Calculated properties

Formula	Symmetry	Method	Remark	Calculated E_g [eV]	experiment
SrLuCuSe3	#63	hybrid DFT (HSE06)	-	1.95	-
Cs4PdPb4	#86	DFT (r2SCAN)	-	0.65	-
RaBaCd4As4	#123	HSEsol	-	0.40	-
Li3TaO4	Pnma	hybrid DFT (HSE06)	-	6.67	Li3TaO4 (alloy, Fm-3m): band gap = 4.65 eV
Sr3BiN	Pm-3m	r2SCAN+rVV10	-	0.54	band gap = 0.89 eV (powder, diffuse reflectance)
LiWO2	#2	DFT (r2SCAN)	-	1.09	-
BeSiO3	#57	DD-r2SCANH	-	10.05	-
DyPt2Sn	#194	DFT (PBE)	4f levels left out	0.00	-
cubic lead titanate	#221	r2SCANh	-	2.60	-
CaSn2Cl6	#38	hybrid DFT (HSE06)	-	3.65	-
Na4O(N3)2	#64	hybrid DFT (HSE06)	-	3.92	-
Mn5AsTe8	P3m1	hybrid DFT (HSE06)	-	0.84	-